Calculated properties

rVV10 predicts that monoclinic Pb2H2Cl4 (space group P2_1/c, monoclinic) has a V/N of 26.3 Å³/atom.
r²SCAN predicts that Cd3Zn2Se3Te2 (space group R3m) (at 2 GPa) has an a-axis length of 3.970 Å, a unit-cell parameter c of 49.69 Å, a mass density of 7.052 g/cm3, an average nearest-neighbor distance of 2.794 Å, a minimum first-shell distance around Cd of 2.801 Å and a distance from cadmium to the furthest atom in its first coordination sphere of 2.977 Å.
r2SCAN+SOC predicts that PdSnTeSe3 (space group P21) (+2% uniaxial strain along [010]) (remark: doubtful: the gap is so narrow that the bands may be crossed or inverted) has a calculated bandgap energy of 0.03 eV.
PBEsol+D3(BJ) predicts that monoclinic AgNCO (space group P2_1/m, monoclinic) (P = 1.5 GPa) (remark: doubtful) has a direction-averaged hole mass mh (harmonic mean) of 1.256 m₀.
PET-OMat-S (machine-learned potential) gives orthorhombic Sc2Co4MgZn (space group Amm2, orthorhombic) a formation energy of -0.12 eV/atom.
MACE-MPA-0 (machine-learned potential) gives rhombohedral Zr3Ta4C7 (space group R3m, rhombohedral) a Hill shear modulus of 209.2 GPa, a Hill-averaged Young's modulus of 518.0 GPa, an elastic modulus C11 of 595.4 GPa, an elastic modulus C12 of 182.2 GPa, an elastic modulus C13 of 206.3 GPa and an elastic modulus C33 of 585.0 GPa.
r²SCAN gives monoclinic BaCaSr2Zn2Bi4 (space group Cm, monoclinic) (-1.5% biaxial strain parallel to (001)) a V/N of 33.6 Å³/atom.
HSE06 predicts that hexagonal SrTa4O11 (space group P6_322, hexagonal) (P = 16 GPa) has an a-axis length of 6.078 Å, a unit-cell parameter c of 12.09 Å, a mass density of 8.477 g/cm3, an average nearest-neighbor distance of 1.980 Å, a minimum first-shell distance around O of 1.931 Å and a distance from oxygen to the furthest atom in its first coordination sphere of 2.001 Å. In experiments on SrTa4O11 (P6322) at ambient pressure, a = 6.254, c = 12.332 Å (295 K, diffraction).
HSE06 predicts that TiIrCu4 (space group F-43m) (+1.2% biaxial strain in the (001) plane) has a calculated bandgap energy of 0.00 eV.
HSE12s predicts that HfTaGe (space group I4/mmm) (remark: without LO-TO splitting) has an ω_max(Γ) of 241 cm^-1.
HSE06 predicts that rhombohedral Ca4RhAg3 (space group R-3m, rhombohedral) has an elastic modulus C33 of 76.33 GPa, an elastic modulus C44 of 19.99 GPa, a ν_VRH of 0.299, a longitudinal wave velocity of the polycrystalline aggregate of 3.737 km/s, a vt (polycrystal) of 2.002 km/s and an elastic-constant Debye temperature TD of 229.5 K.
HSE06 gives monoclinic SnS2O8 (space group C2/m, monoclinic) (P = 1 GPa) a calculated smallest direct gap of 4.851 eV and a direction-averaged hole mass mh (harmonic mean) of 4.410 m₀.
r²SCAN predicts that Nb5V2 (space group I4/mmm) (-3.6% biaxial strain in the (001) plane, other dimensions held) has an average nearest-neighbor distance of 2.697 Å, a minimum first-shell distance around V of 2.596 Å and a distance from vanadium to the furthest atom in its first coordination sphere of 3.242 Å.
r2SCAN+D3(BJ) predicts that monoclinic Hf2VS2Se4 (space group Cm, monoclinic) (+1% biaxial strain parallel to (001)) has a distance from selenium to the furthest atom in its first coordination sphere of 2.744 Å and an εzz (z normal to the (001) plane) of -0.581 %.
r²SCAN gives LuAgTeSe (space group P2/m) a direction-averaged hole mass mh (harmonic mean) of 0.236 m₀.
r²SCAN gives orthorhombic LiAlHf2O6 (space group Pmm2, orthorhombic) (same cell size and shape as LiAlTi2O6) a direction-averaged hole mass mh (harmonic mean) of 2.698 m₀.
PET-OMat-S (machine-learned potential) gives CoNiAl2 (space group P21/m) a formation energy of -0.37 eV/atom.
SOGGA predicts that ZnVO3 (space group C2/c) (spins ferromagnetic) (remark: doubtful: it includes the strain energy of another functional's geometry) has a formation energy of -1.97 eV/atom.
r2SCAN+D3(BJ) gives monoclinic CH7N7O4 (space group Pc, monoclinic) an a-axis length of 3.389 Å, a lattice parameter b of 7.301 Å, a unit-cell parameter c of 13.77 Å, a mass density of 1.772 g/cm3, an average nearest-neighbor distance of 1.116 Å and a cell angle beta (conventional cell) of 94.49 degrees. Experiment gives it a = 3.599 Å (single crystal, 293 K, single-crystal X-ray diffraction, on the paper's own axes).
PBEsol gives Fe5Co3B8 (space group Cm) a spin polarization near EF of -55.33 % and a maximum site-projected spin moment of 1.087 μ_B.
rVV10 predicts that hexagonal VNbCo6 (space group P-6m2, hexagonal) has a V/N of 11.6 Å³/atom.
PET-OMAD-S (machine-learned potential) predicts that rhombohedral HfZrTaTe6 (space group R3, rhombohedral) (remark: doubtful: it includes the strain energy of another functional's geometry) has a formation energy of -0.67 eV/atom.
r²SCAN gives tetragonal Ni5AgP (space group P4/mmm, tetragonal) a V/N of 11.9 Å³/atom.
TASK gives trigonal TiZr3S4Se4 (space group P3m1, trigonal) (+1% [1-100] uniaxial strain, lateral dimensions fixed) a calculated smallest direct gap of 0.938 eV.
PBEsol predicts that trigonal In4Ga2P5As (space group P3m1, trigonal) has a B0 of 68 GPa.
PBEsol gives tetragonal MnPt3 (space group P4/mmm, tetragonal) (remark: not the ground state) a net magnetization of 0.92 μB per atom. As measured, MnPt3 (Pm-3m) has a saturation moment per atom of 1.01 μB.
SG4 predicts that SrBi2TiO6 (space group R3) has a direction-averaged hole mass mh (harmonic mean) of 3.098 m₀.
HSE06 predicts that orthorhombic Cs3NbO4 (space group Imm2, orthorhombic) (-0.75% biaxial strain parallel to (001)) has an effective mass of electrons of 0.54 m₀.
PET-OMAD-S (machine-learned potential) gives tetragonal TaRuCo2 (space group P4/mmm, tetragonal) (+2.4% [100] uniaxial strain, lateral dimensions fixed) (remark: without LO-TO splitting) an ω_max(Γ) of 235 cm^-1.
HSE06 predicts that MnH12TeO9 (space group R3) (at 3 GPa) has a V/N of 8.7 Å³/atom.
r2SCAN+D3(BJ) gives bct indium metal a V/N of 25.5 Å³/atom. Experimentally, it has a volume of 26.02 Å³/atom (diffraction).
optPBE-vdW predicts that tetragonal Sr2ZrPd3Sb4 (space group P-4m2, tetragonal) (remark: without LO-TO splitting) has an ω_max(Γ) of 204 cm^-1.